First-principles data

tetragonal potassium indium selenide KInSe₂ (space group I4̄2d, No. 122) by PBEsol => mean atomic volume 32 Å3/atom [experiment: KInSe2 (C2/c): volume 31.17 Å³/atom (diffraction)]
Sc2GaAlO6 (space group R3) by r2SCAN => mean atomic volume 10 Å3/atom